Computed values

## wurtz-kesterite Li2ZnSnS4
DFT (r2SCAN) results
ε_∞ (r2SCAN): 4.64

## c-Zr3N4 (space group I-43d), interstitial Zn
DFT (r2SCAN) results
lattice volume expansion due to a single zinc interstitial: 31.9 Å3
total magnetic moment of the cell with one extra Zn atom relative to the pristine cell: 0.00 μB

## LaBO3 (space group Pnma)
hybrid DFT (HSE06) results
computed energy gap: 6.68 eV

## Ba8Ca7La8Bi8CdO48 (space group #12)
r²SCANh results
net spin moment: 0.00 μB/atom

## AcHf2N3 (space group #164)
DFT (r2SCAN) results
crystallographic density D_x: 12.37 g/cm3
energy above the convex hull of competing phases: 28 meV/atom
E_coh: 6.79 eV/atom
density of states at the Fermi level: 0.21 per eV per atom

## Y2PtSn (space group #225)
DFT (r2SCAN) results
incompressibility: 90 GPa

## cubic Laves phase LaOs2
r²SCAN+rVV10 results
cell volume per atom: 19.0 Å3/atom
experiment: volume 19.29 Å³/atom (diffraction)

## BaVO3 (space group P1), (011) surface
r²SCAN+U results
E_ads(H) on an anion: -1.09 eV